BaI2 (Pnma): calculated and measured properties

Density. Calculations give 5.368 g/cm³ with DFT (PBEsol), 4.53 g/cm³ with r2SCAN+rVV10 and 5.617 g/cm³ with DFT (LDA). Experiment gives 5.1 g/cm³ (298 K), 5.15 g/cm³ (orthorhombic, 298 K) and 5.236 g/cm³ (orthorhombic).

Volume. Calculations give 40.13 Å³/atom with PBEsol+D3, 47.79 Å³/atom with r2SCAN+rVV10, 38.55 Å³/atom with DFT (LDA), 43.21 Å³/atom with DFT (r2SCAN), 40.54 Å³/atom with PET-OMAD-S (machine-learned potential), 41.65 Å³/atom with PET-OMat-S+D3(BJ) (machine-learned potential), 44.36 Å³/atom with PET-OMat-S (machine-learned potential), 45.31 Å³/atom with DFT (PBE) and 40.33 Å³/atom with DFT (PBEsol). In the lab it is 42.18 Å³/atom (diffraction).

Cohesive energy. Calculations give 3.77 eV/atom with r2SCAN+rVV10. Experiment gives 237 kcal/mol, or 3.426 eV per atom, 3.55 eV per atom (heats of formation), 236.3 kcal/mol, or 3.416 eV per atom and 244.8 kcal/mol, or 3.539 eV per atom (298 K).

Formation energy. Calculations give -2.202 eV/atom with DFT (LDA), -1.95 eV/atom with PET-OMAD-S (machine-learned potential) and -2.057 eV/atom with r2SCAN+rVV10. Measurements give -602 kJ/mol, or -2.08 eV/atom (formation enthalpy, 298 K), -144.7 kcal/mol, or -2.092 eV/atom (formation enthalpy, 298.15 K), -605 kJ/mol, or -2.09 eV/atom (formation enthalpy, 298 K) and -144 kcal/mol, or -2.081 eV/atom (formation enthalpy, PbCl2 type, 298 K).